Calculated properties

| formula | symmetry | system | functional | result | measured |
|---|---|---|---|---|---|
| rhombohedral SnPbSi6 | R3m | -0.5% (0001) biaxial strain | GGA-PBE | lattice constant a 8.177 Å; lattice constant c 9.978 Å; density 4.262 g/cm³; mean distance to the nearest neighbour 2.457 Å; shortest distance from Pb to its first shell of neighbours 2.615 Å; longest distance from Pb to its first shell of neighbours 2.760 Å | - |
| orthorhombic V3B4 | Immm | - | r²SCAN | lattice constant a 2.970 Å; lattice constant b 3.029 Å; lattice constant c 13.16 Å; density 5.500 g/cm³; mean distance to the nearest neighbour 1.952 Å; shortest distance from B to its first shell of neighbours 1.726 Å | a = 2.986, b = 3.03, c = 13.18 Å (diffraction, on the paper's own axes), density 5.43 g/cm³ (orthorhombic, theoretical (X-ray) density) |
| orthorhombic CoAgCu3 | Imm2 | uniaxial strain ∥ [010]: -1% | GGA-PBE | lattice constant a 2.653 Å; lattice constant b 3.625 Å; lattice constant c 13.52 Å; density 9.130 g/cm³; mean distance to the nearest neighbour 2.547 Å; shortest distance from Ag to its first shell of neighbours 2.653 Å | - |
| layered α-LiAlO2 | - | -0.75% (0001) biaxial strain | GGA-PBEsol | lattice constant a 2.782 Å; lattice constant c 14.21 Å; density 3.446 g/cm³; mean distance to the nearest neighbour 1.953 Å; shortest distance from O to its first shell of neighbours 1.907 Å; longest distance from O to its first shell of neighbours 2.093 Å | unstrained LiAlO2 (α, R-3m): a = 2.799, c = 14.18 Å, density 3.4 g/cm³ (theoretical density) |
| monoclinic Ag3Cu3Sn2 | Pm | - | r²SCAN | lattice constant a 4.864 Å; lattice constant b 4.540 Å; lattice constant c 5.988 Å; density 9.440 g/cm³; mean distance to the nearest neighbour 2.736 Å; β of the conventional cell 90.16 ° | - |
| trigonal MgFeNi3Al5 | P3m1 | - | GGA-PBE | lattice constant a 4.064 Å; lattice constant c 10.10 Å | - |
| tetragonal SnNiPF | P4/mmm | at 12 gigapascals | GGA-PBE | lattice constant a 3.698 Å; lattice constant c 4.407 Å; density 6.267 g/cm³; mean distance to the nearest neighbour 2.203 Å; shortest distance from Sn to its first shell of neighbours 2.203 Å; longest distance from Sn to its first shell of neighbours 2.203 Å | - |
| trigonal In4Al2N3As3 | P3m1 | - | GGA-PBEsol | lattice constant a 3.767 Å; lattice constant c 18.96 Å; density 5.560 g/cm³; mean distance to the nearest neighbour 2.287 Å | - |